Calculated properties

Task: estimate the r²SCAN+U result for monoclinic Na2Cr(AsO4)(CO3) in P2_1/m.
Answer: cell volume per atom 12.9 Å³/atom

Task: estimate the r2SCAN result for Ni2Rh5Ir2 in P-1.
Answer: cell volume per atom 13.2 Å³/atom

Q: What does r2SCAN give for orthorhombic Sr12Pd5In in Immm?
A: The cell volume per atom is 35.0 Å³/atom.

Q: What does r2SCAN give for Ag5Se2F2 in C2/m?
A: The cell volume per atom is 20.3 Å³/atom.

Task: estimate the r2SCAN result for YZrFe4 in F-43m.
Answer: cell volume per atom 15.8 Å³/atom

Q: What does r²SCAN+rVV10 give for C38H32Cl4Si2 in P-1?
A: The cell volume per atom is 10.8 Å³/atom.

Q: What does r2SCAN give for hexagonal Na2Ta2(P2O7)3 in P6_3/m?
A: The cell volume per atom is 14.6 Å³/atom.

Task: estimate the r2SCAN result for hexagonal Dy2RhSi3 in P6_3/mmc.
Answer: cell volume per atom 18.9 Å³/atom

Task: estimate the r2SCAN result for tetragonal Pt2FeAl in P4/mmm.
Answer: cell volume per atom 14.1 Å³/atom

Task: estimate the r2SCAN result for tetragonal CaPt2Si2 in P4/nmm.
Answer: cell volume per atom 17.4 Å³/atom

Q: What does r²SCAN+rVV10 give for monoclinic CrV2Se2S4 in Pc?
A: The cell volume per atom is 18.3 Å³/atom.

Q: What does r²SCAN+rVV10 give for monoclinic Bi3Te4O10Cl5 in C2/m?
A: The cell volume per atom is 18.4 Å³/atom.
Experiment gives it a volume of 18.85 Å³/atom (298 K, diffraction).

Task: estimate the r2SCAN result for ScVPt6 in P4/mmm.
Answer: cell volume per atom 15.3 Å³/atom

Task: estimate the r2SCAN result for hexagonal TiRhGa in P-62m.
Answer: cell volume per atom 14.8 Å³/atom

Q: What does r2SCAN give for tetragonal AcRePO in P4/nmm?
A: The cell volume per atom is 18.8 Å³/atom.

Q: What does r²SCAN+rVV10 give for monoclinic C14H17ClO3S in P2_1?
A: The cell volume per atom is 9.7 Å³/atom.

Task: estimate the r2SCAN result for hexagonal AmCu2 in P6/mmm.
Answer: cell volume per atom 19.3 Å³/atom

Q: What does r2SCAN give for orthorhombic Cu7Se2S2 in Cmmm?
A: The cell volume per atom is 15.9 Å³/atom.

Q: What does r2SCAN give for monoclinic MgSnGe2O6 in C2/c?
A: The cell volume per atom is 14.3 Å³/atom.

Task: estimate the r2SCAN result for orthorhombic La6CuAg5 in Cmmm.
Answer: cell volume per atom 27.2 Å³/atom

Q: What does r2SCAN give for cubic HfTi3N4 in Pm-3m?
A: The cell volume per atom is 10.1 Å³/atom.

Task: estimate the r2SCAN result for rhombohedral Sc4Pt2Al in R-3m.
Answer: cell volume per atom 19.9 Å³/atom

Task: estimate the r2SCAN result for NaLi2TcO4 in I-42m.
Answer: cell volume per atom 11.7 Å³/atom

Task: estimate the r2SCAN result for tetragonal Ba5Sn3 in I4/mcm.
Answer: cell volume per atom 44.2 Å³/atom
When it is measured, the volume is 42.66 Å³/atom (diffraction).